Calculated properties

[DFT (PBE)] C2Si [P3m1, No. 156]: elastic Debye temperature θD = 1241 K
[TPSS] PbCdS2 [R-3m, No. 166]: E_f = -0.6 eV per atom
[DFT (PBEsol)] HfTiO4 [P2_1/m, No. 11], +1.2% uniaxial strain parallel to [010]: calculated minimum direct band gap = 2.823 eV
[GW (G₀W₀@PBE)] cubic PbTiO3 [Pm-3m]: calculated minimum direct band gap = 2.832 eV
[PBE+U] NaCrO2 [C2/m, No. 12], biaxially strained by -3% in the (001) plane: highest spin moment of any atom = 2.747 μB
[DFT (LDA)] L10 MnGa [P4/mmm], at 3 GPa: minimum optical phonon frequency ω_min at the Γ point (imaginary modes negative) = 205.4 1/cm
[DFT (PBEsol)] InGaP2 [P3m1], +1.2% biaxial strain in the (0001) plane: calculated minimum direct band gap = 0.519 eV; vs expt.: unstrained Ga0.5In0.5P (alloy, F-43m): band gap 1.9 eV (298 K, direct, disordered, lattice-matched to GaAs, spectroscopic ellipsometry)
[DFT (PBEsol)] tetragonal PtS, biaxially strained by +3% in the (100) plane: c-axis length = 6.250 angstrom, density ρ = 9.994 g cm⁻³, ⟨dNN⟩ = 2.331 angstrom, minimum first-shell coordination distance d_min of Pt = 2.324 angstrom, longest Pt bond length in the first coordination shell = 2.353 angstrom, lattice strain perpendicular to the (100) planes = -2.844 %; vs expt.: unstrained PtS (P42/mmc): a = 3.47, c = 6.11 Å (X-ray powder diffraction), density 10.04 g/cm³ (298 K)